DFT results

formula  space group  system  observed  theory  remark  result
K₂ZnCrF₇  Imma, #74  -  -  PBE+U  -  maximum local spin moment 2.920 μ_B
stishovite (SiO₂)  P4₂/mnm, #136  at 9 gigapascals  -  DFT (PBEsol)  -  enthalpy relative to the P3121 phase -163.6 meV/atom
Mn₂P  P6̄2m, #189  spin-unpolarized  Mn2P (Fe2P type, P-62m): a = 6.081, c = 3.46 Å, density 6.32 g/cm³  DFT (PBEsol)  -  lattice parameter a 5.599 angstrom; cell parameter along the c axis 3.532 angstrom; calculated density 7.319 g cm⁻³; mean nearest-neighbor separation 2.206 angstrom
tetragonal MoO₂  -  -  volume 11.02 Å³/atom (diffraction)  r2SCAN meta-GGA  -  cell volume per atom 11 Å3/atom
orthorhombic ZnGeN₂  -  -  volume 11.40 Å³/atom (diffraction)  PBE+D3  -  cell volume per atom 12 Å3/atom
MoO₃  -  nanosheet  -  HSE06@PBE  -  ionisation energy 9.6 eV
Ba3ZnP2S  P4/mmm  at 1 GPa  -  DFT (PBE)  -  volume change -2.696 %
TaNb₂N₃  P2/m, #10  -  -  PET-OMat-S (machine-learned potential)  -  E_f -0.9 eV per atom
Ti₂CN  P4/mmm, #123  ε_[100] = +1.6%, uniaxial  -  PET-MAD-S 1.6 (machine-learned potential)  -  cell volume per atom 10 Å3/atom
Sc₃In₂Ga₃  P6̄m2, #187  -  -  SCAN  -  density of states N(E) averaged over approximately EF ± 0.2 eV 0.691 states/eV per atom
spinel Y2CdS4  Fd-3m  +1% biaxial strain in the (001) plane  -  r2SCAN meta-GGA  without LO-TO splitting  highest phonon wavenumber at q = 0 (without LO–TO splitting) 331 cm^-1
Ruddlesden-Popper Sr2TiO4  I4/mmm  -0.75% biaxial strain in the (100) plane  unstrained Sr2TiO4 (I4/mmm): highest zone-centre phonon 578 cm⁻¹ (powder, Raman)  PET-MAD-S 1.6+D3(BJ) (machine-learned potential)  without LO-TO splitting  highest phonon wavenumber at q = 0 (without LO–TO splitting) 583 cm^-1
CsBaI₃  Pnma, #62  -  -  WC  -  cell volume per atom 48 Å3/atom
LaLuAl₂O₆  Pmma, #51  -  -  DFT (PBE)  -  cell volume per atom 11 Å3/atom
GaAl₆P₇  R3m, #160  -  -  MACE-MPA-0 (machine-learned potential)  -  c44 38.05 GPa
Heusler MnRh₂Sn  -  -  volume 15.27 Å³/atom (diffraction)  PW91  -  cell volume per atom 16 Å3/atom